formula & space group & case & expt. & functional & remark & result \\
\hline
Bi1 Sb3 Se4 Te2 & No. 8 & two-dimensional structure, 2 layers & - & r2SCAN+rVV10 & doubtful & E$_{vac}$ − E$_{CBM}$ 4.71 eV \\
ZrMoO4 & I41/amd & (110) surface, 7.0 Å film & - & HISS & - & E$_{vac}$ − E$_{CBM}$ 1.98 eV \\
Al1 Ba1 Sr1 Zn1 & No. 160 & (11$\bar{2}$0) face, 6.7 Å film & - & r²SCAN & - & DOS within ~0.2 eV of E$_F$ 1.098 states/eV per atom \\
Cu6 Ni1 Pt5 & No. 71 & neutral Ni-on-Pt antisite (NiPt) (site 1 of 3), 36-atom cell & - & r²SCAN & - & mean radial shift ⟨Δr⟩ of the defect's first neighbours (negative if inward) -0.049 Å; largest host-atom relaxation distance 0.076 Å \\
Pb3 S1 Sn1 Te3 & No. 8 & - & - & GGA-PBEsol & - & ΔH$_{mix}$ relative to Pb$_3$SnS$_4$ (R$\bar{3}$m) and Pb$_3$SnTe$_4$ (R$\bar{3}$m) 22.48 meV atom⁻¹ \\
Br1 Cu1 O2 Sr2 & No. 166 & Br-site Te (TeBr), 1 in 4 & - & PET-OMat-S (machine-learned potential) & - & substitutional energy 2.47 eV \\
Fe1 Ga1 In1 O4 & No. 74 & neutral vacancy on the Ga sublattice (VGa), 28-atom cell, from the pure elements & - & HSE & doubtful: it includes the strain energy of another functional's geometry & formation enthalpy 3.99 eV \\
Ag4 Zr1 & No. 71 & (001) face, 7.3 Å film & - & HISS & doubtful: it includes the strain energy of another functional's geometry & surface energy per unit area 0.81 J/m2 \\
Cd9Al2Zn13O24 & P31m & middle pair & - & DFT-LDA & - & largest atomic spin magnetic moment 0.000 Bohr magnetons \\
Ge1 Sn1 & No. 4 & (100) face, 12.6 Å film, hydrogen-capped & - & r²SCAN & - & surface energy γ relative to the bulk crystal and gas-phase H$_2$ 0.456 J/m2 \\
As1 La1 Ni1 Rh1 Sn1 & No. 129 & (100) face, 4.3 Å film & - & r²SCAN & - & DOS within ~0.2 eV of E$_F$ 0.659 states/eV per atom \\
B1 Pd2 & No. 58 & Pd-site Li (LiPd), 1 in 16 & - & HSE & - & DOS within ~0.4 eV of E$_F$ 0.205 states/eV per atom \\
F6 Hf1 Mn1 & No. 148 & Hf-site Nb (NbHf), 1 in 4 & - & r²SCAN & - & M$_{tot}$ per cell 21 Bohr magnetons; largest atomic spin magnetic moment 4.446 Bohr magnetons \\
PdZrWSe6 & - & Cl substituting for Se (site 4 of 6) in a sheet, 1 in 18 & - & r²SCAN & - & substitutional energy -0.04 eV \\
C40 NbSi$_2$ & - & - & a = 4.79, c = 6.59 Å & r²SCAN & - & cell length a 4.796 Å; c-axis length 6.579 Å \\
Ge1 P1 & No. 160 & two-dimensional structure, 3 layers & bulk Ge1 P1 (C2/m): band gap = 0.9 eV & HSE12 & - & calculated direct band gap 2.506 eV \\